First-principles data

With PBEsol, we obtain for the C3Si (11-20) surface (space group R3m) (8.5 Å thick film) a workfunction of 4.96 eV.
Calculations on a sheet of 6R-tantalum disulfide (layer count 1) with PBE+D3(BJ) yield a workfunction of 5.04 eV. Measurements on TaS2 (P63/mmc) find a work function of 5.6 eV.
With r2SCAN, we obtain for a (100) film of SrSnP (about 9 Å thick (on the ordered crystal's own axes), with Al for the outermost Sn) a workfunction of 3.08 eV.
With PBEsol, we obtain for the orthorhombic platinum silicide (001) surface (space group Pnma) (11.8 Å thick film) a workfunction of 4.77 eV. In the lab, PtSi (Pnma) shows a work function of 5.4 eV (300 K).
Calculations on the Al2Ga (001) surface (space group Immm) (8.7 Å thick film) with r2SCAN yield a workfunction of 4.02 eV.
With PBE, we obtain for the ordered Ge0.5Si0.5C (11-20) surface (space group R3m) (6.3 Å thick film) a workfunction of 4.72 eV.
Calculations on a sheet of S2Se2SnZr (space group P2/m) (layer count 1) with LDA yield a workfunction of 6.31 eV.
Calculations on the molybdenum (110) surface (15.4 Å thick film) with LDA yield a workfunction of 4.86 eV. In the lab, it shows a work function of 4.95 eV ((110) face).